Compound	Symmetry	Case	Functional	Remark	Result	measured
molybdenum(IV) selenide	P6_3/mmc	-	HSE06+D3	-	formation energy -0.75 eV atom⁻¹	formation enthalpy = -234.4 kJ/mol (298 K, fluorine combustion calorimetry)
B2 K1 Rh2	I4/mmm	-	r2SCAN meta-GGA	-	lowest formation energy of an AB + BA antisite defect pair 3.65 eV	-
Ru5 Si3	Pbam	-	DFT (PBEsol)	-	ρ 9.60 g/cc; decomposition energy ΔEd (compound minus competing phases) 48 meV/atom; electronic DOS g(EF) 0.78 per eV per atom	-
realgar (arsenic monosulfide)	-	As-site Ga	r2SCAN+rVV10, against HSE06's band edges	-	acceptor ionisation energy (EA − EV) 1.79 eV; ionisation energy of the defect's deepest level with respect to the closer band edge 0.47 eV; defect luminescence band maximum 1.33 eV; classical barrier for nonradiative carrier capture 0.98 eV	-
Br6 Ga2 Sr1	R3	-	HSE06 hybrid DFT	-	calculated bandgap 4.22 eV	-
Sc5AsS4	Immm	(105) surface	r2SCAN meta-GGA	-	surface energy per unit area 0.64 J m⁻²	-
Hf2SnC MAX phase	P63/mmc	-	PBEsol, Reuss's bound at 300 K	-	PBEsol Reuss bulk modulus KR at 300 K 143.8 GPa	bulk modulus = 169 GPa (211 MAX phase, hexagonal, powder, 300 K, high-pressure energy-dispersive XRD in DAC)
Cu2 In1 Zr2 (2 1 1)	P4_2/mnm	-	r2SCAN meta-GGA	-	electron work function 3.91 eV	-
Hf2 N3 Sc1	P-3m1	-	r2SCAN meta-GGA	-	formation energy -2.04 eV atom⁻¹	-
Ag1 Pd1 Y1 (0 0 1)	Pmma	-	r2SCAN meta-GGA	perhaps lowered by a distortion	surface energy per unit area 0.91 J m⁻²	-
Mn1 Se4 Sn2	R-3m	scheme: MBD-FI, parts: layers	HSE06 without dispersion (on r2SCAN+rVV10's structures)	-	HSE06 exfoliation energy without dispersion correction 0.1 meV/Å^2	-
Y2AsS	Pnma	-	r2SCAN meta-GGA	-	ρ 4.98 g/cc; decomposition energy ΔEd (compound minus competing phases) 106 meV/atom; cohesive energy 5.48 eV atom⁻¹; electronic DOS g(EF) 0.39 per eV per atom	-